hexagonal Sc3Al (P6_3/mmc) by PET-OMat-S (machine-learned potential) => cell volume per atom 21.8 Å^3/atom
ZnSeO4 (Pnma) by GGA-PBE => cell volume per atom 13.3 Å^3/atom
HfZrN2 (P-6m2) by r²SCAN => density of states within about 0.2 eV of the Fermi energy 0.248 states/eV per atom
CdZn3O4 (Cm), +1.2% biaxial strain in the (001) plane by PBEsol+D3 => calculated electronic band gap 0.42 eV; vs experiment: CdZn3O4 (alloy, P63mc): band gap 2.46 eV (film, near-band-edge luminescence)